{"compound": "rhombohedral ordered Ge0.375Si0.625", "space_group": "R3m, no. 160", "system": "Sb on the Ge site (site 3 of 3), 1 in 12", "method": "DFT (PBE)", "calculated widest band gap in the vicinity of the Fermi level [eV]": 0.423, "calculated HOMO-LUMO gap [eV]": 0.000}
{"compound": "trigonal ordered Ge0.25Si0.75", "space_group": "P-3m1, no. 164", "method": "GFN1-xTB (tight binding)", "calculated widest band gap in the vicinity of the Fermi level [eV]": 0.300, "calculated HOMO-LUMO gap [eV]": 0.300}
{"compound": "trigonal Se (selenium)", "space_group": "P3_121, no. 152", "system": "neutral O in an interstitial position, 27-atom cell", "method": "HSE06@PBE", "calculated widest band gap in the vicinity of the Fermi level [eV]": 1.020, "calculated HOMO-LUMO gap [eV]": 1.020, "measured": "undoped Se (hexagonal, P3121): band gap 1.74 eV (300 K, direct)"}
{"compound": "rhombohedral ordered GaSe0.5S0.5", "space_group": "R3m, no. 160", "method": "r2SCAN+D3(BJ)", "calculated widest band gap in the vicinity of the Fermi level [eV]": 1.628, "calculated HOMO-LUMO gap [eV]": 1.628}
{"compound": "trigonal Sn3SSeTe", "space_group": "P3m1, no. 156", "system": "neutral Sn monovacancy (next to 3 S and 3 Se), 24-atom cell", "method": "MS2", "calculated widest band gap in the vicinity of the Fermi level [eV]": 0.252, "calculated HOMO-LUMO gap [eV]": 0.000}
{"compound": "rhombohedral TlSbPF", "space_group": "R3m, no. 160", "method": "DFT-LDA", "calculated widest band gap in the vicinity of the Fermi level [eV]": 0.413, "calculated HOMO-LUMO gap [eV]": 0.413}
{"compound": "monoclinic CdBiO2Br", "space_group": "P2_1/m, no. 11", "method": "HSE06 hybrid DFT", "calculated widest band gap in the vicinity of the Fermi level [eV]": 3.700, "calculated HOMO-LUMO gap [eV]": 3.700, "measured": "CdBiO2Br (alloy, I4/mmm): band gap 2.76 eV (nanostructure, diffuse reflectance)"}
{"compound": "MoWS4", "space_group": "P-6m2", "system": "under -1% of biaxial strain in the (0001) plane", "method": "HSE06 hybrid DFT", "calculated widest band gap in the vicinity of the Fermi level [eV]": 1.449, "calculated HOMO-LUMO gap [eV]": 1.449, "measured": "unstrained MoWS4 (alloy, P63/mmc): band gap 1.4 eV (photoluminescence at ambient conditions)"}